Computed values

Pd2AgCu2In (P-6m2) by PBEsol => volume 14.8 Å³ per atom
Pb2MnReO6 (Fm-3m) by CHGNet 0.3.0 (machine-learned potential) => volume 13.7 Å³ per atom
Se (C2221), +0.5% uniaxial strain along [100] by r²SCAN+D3(BJ) (remark: doubtful: it relaxed to a cell whose proportions differ from the given one's by over 8%) => volume 29.1 Å³ per atom [measured: unstrained Se (P21/c): volume = 28.47 Å³/atom (173 K, diffraction)]
Co7Pb (I4/mmm) by MACE-MPA-0 (machine-learned potential) => volume 12.5 Å³ per atom
ordered GeSe0.5Te0.5 (Cm), (001) plane strained biaxially by +1.5% by r²SCAN => volume 26.3 Å³ per atom
Y3NbO7 (Cmcm), (001) plane strained biaxially by +2.4% by r²SCAN+D3(BJ) => volume 13.4 Å³ per atom
TiNbCo5Pt (Pmm2) by LDA => volume 11.6 Å³ per atom
VPtGa (Cmcm), -4.5% [010] uniaxial strain by HSE06 => volume 14.7 Å³ per atom
ordered AlAs0.2Sb0.8 (I-4) by SevenNet-0+D3(BJ) (machine-learned potential) => volume 27.6 Å³ per atom
ordered Tl2Se2.5Te0.5 (I4/m), 0.5 GPa by PET-OMat-S (machine-learned potential) => volume 28.5 Å³ per atom
Rb4BeAsP (P1) by PBEsol => volume 36.1 Å³ per atom
RbKMgSnTe4 (P422) by HSE06 => volume 36.2 Å³ per atom
Ba2TlNbO6 (R-3), +0.8% [0001] uniaxial strain by HSE06 => volume 14.8 Å³ per atom
SrLaInO4 (I4mm) by r²SCAN => volume 15.3 Å³ per atom
Cu2ZnSnS4 (copper zinc tin sulfide) (Pmn2_1), 12 GPa by PBEsol => volume 17.3 Å³ per atom [measured: Cu2ZnSnS4 (I-4) at ambient pressure: volume = 20.02 Å³/atom (293 K, diffraction)]
ordered Sr0.8Ca0.2S (I4/mmm) by WC => volume 26.0 Å³ per atom
Ca2Sr2SiGe (P-4m2), at 3 GPa by HSE06 => volume 31.6 Å³ per atom
LaPtSi2 (Cmcm) by r²SCAN => volume 19.6 Å³ per atom
CoNi3Cu2 (P-3m1) by r²SCAN => volume 10.9 Å³ per atom
Pb3CdSe4 (P4/mmm) by r²SCAN => volume 28.0 Å³ per atom
CO2 (P42/mnm) by PET-OMAD-S+D3(BJ) (machine-learned potential) => volume 14.8 Å³ per atom [measured: CO2 (Pa-3): volume = 14.82 Å³/atom (150 K, diffraction)]
CaFe2C2 (I4/mmm), at 2 GPa by r²SCAN => volume 11.6 Å³ per atom
KSb (P2_1/c) by PBEsol => volume 37.5 Å³ per atom [measured: volume = 37.39 Å³/atom (diffraction)]
Pd8AuGe2 (C2/m), +1.5% biaxial strain in the (001) plane by r²SCAN => volume 15.5 Å³ per atom
Ta4Pd3Au (Pm), (100) plane strained biaxially by +0.5% by r²SCAN => volume 16.9 Å³ per atom
W2Ru5Ni (Amm2) by HSE06 => volume 13.5 Å³ per atom
ordered Zn0.25Hg0.75Te (P-43m) by HSE06 => volume 33.6 Å³ per atom
Mg2Ta2O7 (Fd-3m) by vdW-DF2 => volume 12.8 Å³ per atom
Ti3Ru (Fm-3m), at 10 GPa by PET-OMat-S (machine-learned potential) => volume 14.7 Å³ per atom
ordered RbO4I0.5Br0.5 (I-4m2) by r²SCAN => volume 19.1 Å³ per atom
Co2ZrSi2 (I4/mmm) by HSE06 => volume 13.1 Å³ per atom
MoNi7 (P-6m2) by LDA => volume 10.6 Å³ per atom